Computed values

## tetragonal Co4Pd (I4/mmm), +1.5% (100) biaxial strain
PET-OMat-S (machine-learned potential) results
E_strained − E_unstrained: 5.470 meV atom⁻¹
average in-plane stress (tensile positive): 4.867 GPa

## triclinic C9H5N (P-1), +1.5% (010) biaxial strain
rVV10 results
E_strained − E_unstrained: 0.745 meV atom⁻¹
average in-plane stress (tensile positive): 0.719 GPa

## tetragonal RuAl2 (I4/mmm), -0.75% (100) biaxial strain
PET-OMat-S (machine-learned potential) results
E_strained − E_unstrained: 1.378 meV atom⁻¹
average in-plane stress (tensile positive): -2.141 GPa

## rhombohedral ScIn3S6 (R-3), -0.5% (10-10) biaxial strain
PET-OMat-S (machine-learned potential) results
E_strained − E_unstrained: 0.366 meV atom⁻¹
average in-plane stress (tensile positive): -0.525 GPa

## trigonal Ca2H3Br (P-3m1), uniaxially strained by +1.6% along [0001]
r2SCAN results
E_strained − E_unstrained: 0.870 meV atom⁻¹
uniaxial stress (+ tensile, − compressive): 1.313 GPa

## monoclinic Sr2YBiO2Te3 (Cm), +2.4% (001) biaxial strain, out-of-plane dimension fixed
PBEsol results
E_strained − E_unstrained: 7.603 meV atom⁻¹
average in-plane stress (tensile positive): 1.820 GPa

## MgSiO3 post-perovskite (Cmcm), uniaxially strained by +2.4% along [100]
rigid-ion Morse (force field) results
E_strained − E_unstrained: 5.966 meV atom⁻¹
uniaxial stress (+ tensile, − compressive): 8.888 GPa

## monoclinic Ba2ZnAsBi (P21/m), -3% (010) biaxial strain, out-of-plane dimension fixed
r2SCAN results
E_strained − E_unstrained: 14.72 meV atom⁻¹
average in-plane stress (tensile positive): -2.182 GPa

## cubic NpCo2 (Fd-3m), +2.25% (001) biaxial strain, out-of-plane dimension fixed
LDA results
remark: doubtful
E_strained − E_unstrained: 16.45 meV atom⁻¹
average in-plane stress (tensile positive): 8.623 GPa

## HfSi5N8 (I-4), +3% biaxial strain in the (001) plane, other dimensions held
PBEsol results
E_strained − E_unstrained: 28.70 meV atom⁻¹
average in-plane stress (tensile positive): 14.45 GPa

## monoclinic ordered CuInTe1.5S0.5 (C2), uniaxial strain ∥ [001]: +2.4%, transverse dimensions constant
PBEsol results
E_strained − E_unstrained: 3.345 meV atom⁻¹
uniaxial stress (+ tensile, − compressive): 1.730 GPa

## hexagonal TaWIr6 (P-6m2), +2% (0001) biaxial strain, out-of-plane dimension fixed
SevenNet-0 (machine-learned potential) results
E_strained − E_unstrained: 26.15 meV atom⁻¹
average in-plane stress (tensile positive): 13.31 GPa

## tetragonal HfGeO4 (I41/a), +2.4% (110) biaxial strain, out-of-plane dimension fixed
PET-OMAD-S (machine-learned potential) results
E_strained − E_unstrained: 17.42 meV atom⁻¹
average in-plane stress (tensile positive): 10.68 GPa

## rhombohedral ordered Hg0.75Zn0.25S0.25Te0.75 (R3m), [11-20], [0001] shear strain component = +1.8%
Stillinger-Weber (force field) results
E_strained − E_unstrained: 0.444 meV atom⁻¹
shear stress σs: 0.265 GPa

## trigonal ZrNbCAs (P-3m1), +2.4% (10-10) biaxial strain, out-of-plane dimension fixed
PET-OMAD-S (machine-learned potential) results
E_strained − E_unstrained: 22.48 meV atom⁻¹
average in-plane stress (tensile positive): 9.379 GPa

## cubic In2MnZnF6 (Fm-3m), uniaxially strained by -1% along [110]
MACE-MPA-0 (machine-learned potential) results
E_strained − E_unstrained: 0.357 meV atom⁻¹
uniaxial stress (+ tensile, − compressive): -0.735 GPa

## WTi2S2Se4 (P3m1), -2% biaxial strain in the (0001) plane
PET-OMat-S+D3(BJ) (machine-learned potential) results
E_strained − E_unstrained: 10.69 meV atom⁻¹
average in-plane stress (tensile positive): -4.263 GPa

## orthorhombic CaCuO2 (Cmmm), +1.5% (010) biaxial strain
HISS results
E_strained − E_unstrained: 4.946 meV atom⁻¹
average in-plane stress (tensile positive): 4.447 GPa

## Li4NCl (R-3m), +3% biaxial strain in the (10-10) plane
PET-OMat-S+D3(BJ) (machine-learned potential) results
E_strained − E_unstrained: 6.362 meV atom⁻¹
average in-plane stress (tensile positive): 2.767 GPa

## monoclinic In2Ti2O7 (C2/m), +2% (001) biaxial strain, out-of-plane dimension fixed
vdW-DF results
E_strained − E_unstrained: 9.519 meV atom⁻¹
average in-plane stress (tensile positive): 4.973 GPa

## hexagonal LiO (P63/mmc), uniaxially strained by -1.5% along [1-100]
MACE-MPA-0 (machine-learned potential) results
E_strained − E_unstrained: 0.865 meV atom⁻¹
uniaxial stress (+ tensile, − compressive): -2.141 GPa

## chalcopyrite CuGaTe2 (I-42d), uniaxial strain ∥ [110]: +1%, transverse dimensions constant
PBEsol results
E_strained − E_unstrained: 0.810 meV atom⁻¹
uniaxial stress (+ tensile, − compressive): 0.962 GPa
hole effective mass mh* harmonically averaged over directions: 0.097 m_e
experiment: CuGaTe2 (I-42d): hole mass = 0.65 m_e (powder, doped, 300 K, density-of-states mass from measured Seebeck and Hall data)

## tetragonal Ti4CoCu8Al3 (P4/mmm), +1.6% (001) biaxial strain
EAM (force field) results
remark: doubtful: it relaxed to a cell whose proportions differ from the given one's by over 8%
E_strained − E_unstrained: 0.706 meV atom⁻¹
average in-plane stress (tensile positive): 0.531 GPa

## orthorhombic ScBiO4 (Cmmm), +1% (010) biaxial strain
LDA results
E_strained − E_unstrained: 3.642 meV atom⁻¹
average in-plane stress (tensile positive): 4.558 GPa

## tetragonal Sr3Ge2O7 (I4/mmm), uniaxially strained by +3% along [110]
MACE-MPA-0 (machine-learned potential) results
E_strained − E_unstrained: 7.808 meV atom⁻¹
uniaxial stress (+ tensile, − compressive): 6.423 GPa

## tetragonal Zr6RuRh (I4/mmm), -3.6% (001) biaxial strain, out-of-plane dimension fixed
PET-MAD-S 1.6 (machine-learned potential) results
E_strained − E_unstrained: 41.42 meV atom⁻¹
average in-plane stress (tensile positive): -9.708 GPa

## orthorhombic Au2Ag6Bi (Immm), [100], [001] shear strain component = +2.25%
PBEsol results
E_strained − E_unstrained: 1.327 meV atom⁻¹
shear stress σs: 1.026 GPa

## cubic Ba2SnTiO6 (Fm-3m), uniaxial strain ∥ [110]: -4.5%, transverse dimensions constant
r2SCAN results
E_strained − E_unstrained: 30.64 meV atom⁻¹
uniaxial stress (+ tensile, − compressive): -16.49 GPa

## monoclinic ordered AlP0.25As0.25Sb0.5 (Cm), uniaxially strained by +1.5% along [001]
r2SCAN results
E_strained − E_unstrained: 1.813 meV atom⁻¹
uniaxial stress (+ tensile, − compressive): 1.537 GPa

## tetragonal Ca4ZnO5 (I4), +0.5% (001) biaxial strain
r2SCAN results
E_strained − E_unstrained: 0.445 meV atom⁻¹
average in-plane stress (tensile positive): 1.287 GPa

## trigonal TiSnPtS6 (P3m1), +1.6% (0001) biaxial strain
rev-vdW-DF2 results
E_strained − E_unstrained: 5.251 meV atom⁻¹
average in-plane stress (tensile positive): 2.561 GPa

## Ta3NbO10 (Cm), +1.6% biaxial strain in the (001) plane
PBEsol results
E_strained − E_unstrained: 10.57 meV atom⁻¹
average in-plane stress (tensile positive): 7.729 GPa